* Cd2Zn3S4Se (R3m): Stillinger-Weber (force field) elastic constant C44 27.95 GPa
* wurtzite InSb: PET-OMat-S+D3(BJ) (machine-learned potential) elastic constant C44 13.67 GPa, Poisson's ratio (Hill average) 0.306, Vickers hardness (empirical estimate) 2.525 GPa, longitudinal speed of sound in a polycrystal 3.273 km/s, transverse speed of sound in a polycrystal 1.729 km/s, elastic Debye temperature 175.7 K; vs measured: InSb (F-43m): Poisson's ratio 0.298 (isotropic average of measured elastic constants), longitudinal speed of sound 3.59 km/s (293 K), transverse speed of sound 1.91 km/s (293 K); InSb (zincblende, F-43m): Knoop hardness 223 kgf/mm² (300 K), Debye temperature 208 K (from elastic constants, referred to 0 K)
* Sn2SbBr (P-6m2), on the lattice of Sn2SbCl: LDA (remark: doubtful: differences from other cells or methods may come from unequal k-meshes, smearings or other settings) elastic constant C44 39.27 GPa
* hexagonal HfCs₂PCl (P6̄m2): PET-OMat-S (machine-learned potential) elastic constant C44 4.26 GPa, Poisson's ratio (Hill average) 0.388, longitudinal speed of sound in a polycrystal 2.899 km/s, transverse speed of sound in a polycrystal 1.239 km/s, elastic Debye temperature 122.0 K